Task: estimate the DFT-r2SCAN result for PtHfO4 (Cmmm).
Answer: calculated E_gap 0.94 eV

Q: What does DFT-r2SCAN give for Rh2TiIn (C2/m)?
A: The calculated E_gap is 0.00 eV.

Q: What does DFT-HSE06 give for La3YO5Te (P3m1)?
A: The calculated E_gap is 1.87 eV.

Q: What does DFT-HSE06 give for BaNb2O6 (Pmma)?
A: The calculated E_gap is 3.31 eV.
As measured, BaNb2O6 (C2221) has a band gap of 3.77 eV (powder, diffuse reflectance).

Q: What does DFT-HSE06 give for NiSi5P4 (I-4)?
A: The calculated E_gap is 0.74 eV.

Q: What does DFT-r2SCAN give for Zn5Se4S (R3m)?
A: The calculated E_gap is 1.89 eV.
When ZnS0.2Se0.8 (P63mc) is measured, the band gap is 2.84 eV (nanostructure, UV-vis absorption edge).

Q: What does HSEsol give for Ag16PbCd8Si7Se24S8 (Cm)?
A: The calculated E_gap is 1.10 eV.

Q: What does DFT-HSE06 give for Mg11Ti3O14 (R3)?
A: The calculated E_gap is 1.96 eV.

Q: What does DFT-HSE06 give for GaAl4P5 (P2_1)?
A: The calculated E_gap is 2.53 eV.

Q: What does DFT-HSE06 give for Zn3MoN4 (I-42m)?
A: The calculated E_gap is 2.88 eV.

Task: estimate the DFT-HSE06 result for ThOS (P213).
Answer: calculated E_gap 4.44 eV
In experiments on ThOS (P4/nmm), the band gap is 2.22 eV (single crystal, single-crystal optical absorption).

Q: What does DFT-HSE06 give for Sr2AlO2N (Pnma)?
A: The calculated E_gap is 3.75 eV.

Task: estimate the DFT-HSE06 result for YTh2GeSi4 (Cmcm).
Answer: calculated E_gap 0.00 eV

Task: estimate the DFT-HSE06 result for Ag2CdSnSe2S2 (P2/m).
Answer: calculated E_gap 0.00 eV

Q: What does DFT-HSE06 give for SiO2 (I-42d)?
A: The calculated E_gap is 7.72 eV.
As measured, SiO2 (phase not stated) has a band gap of 8.6 eV (bulk).

Q: What does r²SCAN+rVV10 give for CdGa2Se4 (Pc)?
A: The calculated E_gap is 1.95 eV.
In experiments on CdGa2Se4 (I-4), the band gap is 2.43 eV.